PET-MAD-S 1.6 (machine-learned potential) predicts that CaAgZn2 (space group R3m) has a VRH shear modulus G of 21.15 GPa, a Young's modulus E in the Hill approximation of 54.26 GPa, an elastic stiffness constant C11 of 100.7 GPa, an elastic stiffness constant C12 of 37.46 GPa, an elastic stiffness constant C13 of 22.19 GPa and an elastic stiffness constant C33 of 45.55 GPa.
SCAN+rVV10 gives TiAs2O6F2 (space group P-3) an average volume per atom of 13.7 A^3/atom.
PBEsol+D3(BJ) predicts that NaCaLuH6 (space group P-6) (at 10 GPa) has an average volume per atom of 8.8 A^3/atom.
GGA-PBEsol predicts that CaNb2O6 (space group C2/m) (-0.5% biaxial strain in the (001) plane) (remark: without LO-TO splitting) has a highest-frequency Γ mode without LO–TO splitting of 847 cm^-1. Measurements on unstrained CaNb2O6 (Pbcn) find a highest zone-centre phonon of 904 cm⁻¹ (powder, FT-Raman at room temperature).
GGA-PBEsol gives PbCl2 (space group Fm-3m) a frequency of the highest optical mode at Γ in the computed cell of 177.1 cm^-1.
PET-MAD-S 1.6 (machine-learned potential) gives Ag2AuIn (space group F-43m) an elastic stiffness constant C11 of 131.1 GPa, an elastic stiffness constant C12 of 71.55 GPa, an elastic stiffness constant C13 of 54.30 GPa, an elastic stiffness constant C33 of 149.6 GPa and an elastic stiffness constant C44 of 13.04 GPa.
vdW-DF3-opt1 predicts that KAl2NbO6 (space group C2/m) has a calculated minimum direct energy gap of 3.319 eV.
r²SCAN gives BaSrMg2SeS3 (space group Pmm2) an effective mass of electrons of 0.48 m0.
HSE06+D3 gives CuI (space group P-3m1) an average volume per atom of 28.1 A^3/atom. As measured, CuI (F-43m) has a volume of 29.08 Å³/atom (diffraction).
r²SCAN predicts that Rb2VF4 (space group I4/mmm) (-0.5% biaxial strain in the (001) plane) has an average volume per atom of 17.0 A^3/atom.
r²SCAN predicts that AlGaNP (space group P1) (+2.25% uniaxial strain along [100], other dimensions held) has a calculated energy gap of 0.00 eV.
LDA gives BaPtSi3 (space group I4mm) a heat of formation of -0.69 eV/atom.